DFT results

SrInBi [P3m1, #156] / rev-vdW-DF2 / theoretical smallest direct gap: 0.600 eV
La₇In [Fm-3m, #225] / HISS / volume: 36 Å³/atom
CaCo₂BP [I4mm, #107] / hybrid DFT (HSE06) (remark: without LO-TO splitting) / top optical phonon: 522 cm-1
Zr₅In₃ [Cmmm, #65], lattice parameters set to Ti₅In₃ values / PET-OMat-S (machine-learned potential) (remark: without LO-TO splitting) / top optical phonon: 254 cm-1
AlBAs₂ [P-4m2, #115], +1.5% equibiaxial strain in (001), other strain components zero / PET-MAD-S 1.6 (machine-learned potential) / lowest optical phonon at the zone centre (negative if imaginary): 93.37 cm⁻¹
CuAlBr4 [I-4] / hybrid DFT (HSE06) / mean electron mass: 0.38 m_e
HgZn4Se2Te3 [R3m], -2.4% uniaxial strain along [11-20] / hybrid DFT (HSE06) / theoretical band gap: 0.5 eV
SnGe₃Si₆ [I-4m2, #119], uniaxially strained by -3% along [110], zero transverse strain / DFT (r2SCAN) / lowest optical phonon at the zone centre (negative if imaginary): 67.82 cm⁻¹
PtRhIn₂ [P4/mmm, #123] / r²SCAN+rVV10+SOC / energy of formation: -0.5 eV/atom
B1 magnesium oxide, under uniaxial strain of +1% in the [111] direction / DFT (PBEsol) (remark: without LO-TO splitting) / top optical phonon: 380 cm-1; vs experiment: unstrained MgO (rocksalt, Fm-3m): highest zone-centre phonon 401 cm⁻¹ (powder, IR absorption)
CaGeTe2 [R-3m], at 3 GPa / r²SCAN0 / theoretical smallest direct gap: 2.688 eV
CaPdGa2Ge [I4mm] / DFT (r2SCAN) / volume: 19 Å³/atom
BaLaCuO₄ [I4mm, #107], +3% equibiaxial strain in (001), other strain components zero / PBEsol+DMFT / largest lasting moment of a d shell in the paramagnet: 0.167 μB / largest instantaneous moment of a d shell: 0.936 μB / mass enhancement of the quasiparticles: 1.384
Mg₂SiTeSe₃ [Cm, #8] / DFT (PBEsol) / bulk modulus: 27 GPa
CdHg2ZnS4 [Cm] / hybrid DFT (HSE06) / shortest distance from Cd to its first shell of neighbours: 2.522 Å / longest distance from Cd to its first shell of neighbours: 2.545 Å
Y₃PdZn₂ [P4/mmm, #123] / HISS (remark: without LO-TO splitting) / top optical phonon: 171 cm-1
Hf3ZrN3 [R3m] / HSEsol / volume: 13 Å³/atom
MgYSn₂ [P4/mmm, #123] / DFT (r2SCAN) / resistivity times mean free path, ρλ (in the basal plane): 10.16 10⁻¹⁶ Ω m² / resistivity times mean free path, ρλ (along c): 13.99 10⁻¹⁶ Ω m²
K₂Li₂HfTe₄ [C222, #21] / DFT (PBEsol) (remark: doubtful) / mean electron mass: 0.96 m_e
Ga₂AlAsSb₂ [I-4m2, #119], uniaxially strained by -3% along [110], zero transverse strain / PET-OMat-S (machine-learned potential) / lowest optical phonon at the zone centre (negative if imaginary): 32.03 cm⁻¹
Ti₄FeS₄ [I4/m, #87] / DFT (PBEsol) / Poisson's ratio (Hill average): 0.260 / longitudinal speed of sound in a polycrystal: 6.704 km/s / transverse speed of sound in a polycrystal: 3.821 km/s / elastic Debye temperature: 511.3 K
Ti2Ta2C3 [C2/m] / DFT (PBEsol) / elastic Debye temperature: 563.9 K
K₂TaRuO₆ [Fm-3m, #225] / TPSS (remark: doubtful: the cells may be in different spin or electronic states, so their differences needn't come from the stated change) / energy of formation: -1.9 eV/atom
Ag₄SSe [P4mm, #99] / RPA@r²SCAN / energy of formation: -0.1 eV/atom